DFT results

GGA-PBEsol run on orthorhombic MgIn3 (Cmmm) finished: lattice parameter a = 6.414 Å, unit cell dimension b = 9.039 Å, lattice parameter c = 3.306 Å, ρ_calc = 6.389 g/cc, mean nearest-neighbour distance = 3.207 Å
GGA-PBE run on orthorhombic Sc4InN5 (Immm), (010) plane strained biaxially by -0.8% finished: lattice parameter a = 3.204 Å, unit cell dimension b = 4.584 Å, lattice parameter c = 15.96 Å, ρ_calc = 5.167 g/cc, mean nearest-neighbour distance = 2.234 Å, shortest In–neighbor distance in the first coordination shell = 2.292 Å
GGA-PBEsol run on Zn7S4Se3 (R3m), +2.4% biaxial strain in the (0001) plane finished: lattice parameter a = 3.966 Å, lattice parameter c = 65.48 Å, ρ_calc = 4.595 g/cc, mean nearest-neighbour distance = 2.370 Å, shortest Se–neighbor distance in the first coordination shell = 2.434 Å, longest Se bond length in the first coordination shell = 2.446 Å
GGA-PBEsol run on FeNiB2 (Pmc21), +0.8% uniaxial strain along [010] finished: lattice parameter a = 3.032 Å, unit cell dimension b = 3.933 Å, lattice parameter c = 5.164 Å, ρ_calc = 7.342 g/cc, mean nearest-neighbour distance = 1.956 Å, shortest B–neighbor distance in the first coordination shell = 1.835 Å
GGA-PBE run on double perovskite Ba2FeMoO6 (Fm-3m), 3 GPa finished: lattice parameter a = 8.075 Å, ρ_calc = 6.591 g/cc, mean nearest-neighbour distance = 2.147 Å, shortest O–neighbor distance in the first coordination shell = 1.953 Å, longest O bond length in the first coordination shell = 2.084 Å, dilatation ΔV/V = -2.062 %; vs experimental value: Ba2FeMoO6 (double perovskite, Fm-3m) at ambient pressure: a = 8.073 Å (polycrystal)
GGA-PBEsol run on rhombohedral InGa4As5 (R3m), 4 GPa finished: lattice parameter a = 3.987 Å, lattice parameter c = 49.01 Å, ρ_calc = 5.673 g/cc, mean nearest-neighbour distance = 2.421 Å, shortest In–neighbor distance in the first coordination shell = 2.522 Å, longest In bond length in the first coordination shell = 2.577 Å
GGA-PBEsol run on tetragonal CoNiSi4 (P4/mmm) finished: lattice parameter a = 3.775 Å, lattice parameter c = 5.324 Å, ρ_calc = 5.033 g/cc, mean nearest-neighbour distance = 2.301 Å
GGA-PBEsol run on HfSnS2Se2, 2D sheet finished: lattice parameter a = 3.651 Å, unit cell dimension b = 6.456 Å, mean nearest-neighbour distance = 2.589 Å, out-of-plane distance between the outermost atoms = 3.264 Å
GGA-PBE run on hexagonal ErCr6Ge6 (P6/mmm) finished: lattice parameter a = 5.097 Å, lattice parameter c = 8.306 Å; vs experimental value: a = 5.151, c = 8.262 Å (polycrystal, 295 K, powder X-ray diffraction)
GGA-PBE run on HfTi4N5 (R-3m), -1.5% uniaxial strain along [11-20] finished: lattice parameter a = 3.052 Å, lattice parameter c = 37.40 Å, ρ_calc = 7.333 g/cc, mean nearest-neighbour distance = 2.137 Å, shortest N–neighbor distance in the first coordination shell = 2.123 Å, longest N bond length in the first coordination shell = 2.223 Å
GGA-PBEsol run on tetragonal TiNi15Al4 (P4/mmm), (110) plane strained biaxially by +0.75% finished: lattice parameter a = 3.535 Å, lattice parameter c = 17.69 Å, ρ_calc = 7.782 g/cc, mean nearest-neighbour distance = 2.484 Å, shortest Al–neighbor distance in the first coordination shell = 2.484 Å, longest Al bond length in the first coordination shell = 2.516 Å
GGA-PBE run on monoclinic Sc4In3N7 (C2/m), -2% uniaxial deformation along [010] finished: lattice parameter a = 10.35 Å, unit cell dimension b = 4.506 Å, lattice parameter c = 7.318 Å, ρ_calc = 6.120 g/cc, mean nearest-neighbour distance = 2.233 Å, shortest N–neighbor distance in the first coordination shell = 2.213 Å
GGA-PBE run on tetragonal Ti2GeSi (P4/mmm), 8 GPa finished: lattice parameter a = 2.766 Å, lattice parameter c = 7.538 Å, ρ_calc = 5.659 g/cc, mean nearest-neighbour distance = 2.692 Å
GGA-PBE run on cubic Fe4SbAs (F-43m) finished: lattice parameter a = 11.23 Å
GGA-PBEsol run on orthorhombic HfMnO2S2 (Cmmm), 16 GPa finished: lattice parameter a = 6.394 Å, unit cell dimension b = 8.209 Å, lattice parameter c = 2.968 Å, ρ_calc = 7.026 g/cc, mean nearest-neighbour distance = 2.019 Å, average distance from the Mn site to its 4 nearest neighbors = 1.885 Å
GGA-PBEsol run on hexagonal YLiSi (P-62m), (0001) plane strained biaxially by -3.6% finished: lattice parameter a = 6.689 Å, lattice parameter c = 4.304 Å, ρ_calc = 3.703 g/cc, mean nearest-neighbour distance = 2.734 Å, shortest Si–neighbor distance in the first coordination shell = 2.644 Å, longest Si bond length in the first coordination shell = 2.923 Å; vs experimental value: unstrained YLiSi (Fe2P type, P-62m): a = 7.023, c = 4.212 Å